Computed values

We ran DFT (PBEsol) on a Co2SnZn(110) slab [P4/mmm] (thickness t = 6.4 Å) and found that its WF is 4.70 eV.

In the lab, C (graphene, P63/mmc) shows a work function of 4.6 eV (monolayer). When a sheet of graphite (C) [P63/mmc] (3 layers) is calculated with r2SCAN meta-GGA, the WF is 4.36 eV.

When a PtSi2Ti(010) slab [Pmn2_1] (thickness t = 11.2 Å) is calculated with RPBE+SOC, the WF is 3.81 eV.

We ran DFT (PBEsol) on the (100) surface of CuZnAl4 [I422] (12.2 Å film) and found that its WF is 4.39 eV.

Experimentally, CoSi2 (Fm-3m) has a work function of 4.4 eV. We ran AM05 on a CaF2-type CoSi2(111) slab (thickness t = 12.3 Å) and found that its WF is 4.99 eV.

In experiments on Rh (phase not stated), the work function is 4.8 eV (Richardson constant also fitted, thermionic emission). When a hcp Rh(10-11) slab (thickness t = 6.2 Å) is calculated with RPBE, the WF is 4.94 eV.

When a free-standing 2D crystal of HfSSe2TeZr is calculated with DFT (PBEsol), the WF is 4.99 eV.

When the (111) surface of CaCd3 [Pm-3m] (13.2 Å film) is calculated with DFT (PBE), the WF is 3.33 eV.

When a MoN2Ta(10-10) slab [P-3m1] (thickness t = 7.4 Å) is calculated with DFT (PBE), the WF is 4.36 eV.

When a (001) slab of MnTe2 (~8 Å thick, outermost Mn replaced by Sn) is calculated with DFT (PBE), the WF is 4.94 eV.

We ran DFT (PBE) on an AlAsMn2(100) slab [P2_1] (thickness t = 14.1 Å) and found that its WF is 4.23 eV.

We ran DFT (PBEsol) on a rock-salt CdSe(110) slab (thickness t = 12.0 Å) and found that its WF is 5.03 eV.

We ran DFT (PBE) on the (010) surface of MnP-type PdGe [Pnma] (3.6 Å film) and found that its WF is 4.75 eV.

We ran DFT (PBE) on a rock-salt InN(110) slab [Fm-3m] (thickness t = 11.5 Å) and found that its WF is 4.43 eV.

We ran PW91 on an O4TiV(100) slab [P-42_1m] (thickness t = 9.1 Å) (remark: doubtful) and found that its WF is 5.50 eV.

When a C2TaY(11-20) slab [R-3m] (thickness t = 4.9 Å) is calculated with DFT-LDA, the WF is 3.79 eV.

When the (001) surface of TiNbN2 [I41/amd] (6.5 Å film) is calculated with DFT (PBE), the WF is 2.88 eV.

When a (001) film of Ta2WSi6 (about 13 Å thick ({0001} on the underlying hexagonal axes), with Hf for the outermost Ta) is calculated with RPBE, the WF is 3.26 eV.

We ran DFT (PBEsol) on a CoNiPt(11-20) slab [P3m1] (thickness t = 6.5 Å) and found that its WF is 4.85 eV.

When an IrO4Ti(010) slab [Cmmm] (thickness t = 9.7 Å) is calculated with DFT (PBEsol), the WF is 5.73 eV.

We ran BLYP+D3 on Cd incorporated on the In sublattice in a sheet of GaInSSe (site fraction 1/9) (remark: doubtful) and found that its WF is 5.56 eV.

When a (10-11) film of Sb (about 11 Å thick) is calculated with DFT-LDA (remark: doubtful: a label or description may not fit the structure that was computed), the WF is 4.78 eV.

When a CNNb2(11-20) slab [P3m1] (thickness t = 8.1 Å) is calculated with DFT (PBE), the WF is 3.88 eV.

When the neutral Sb vacancy in a sheet of BiS4SbSn (28-site supercell) is calculated with PBE+D3(BJ) (remark: doubtful), the WF is 5.75 eV.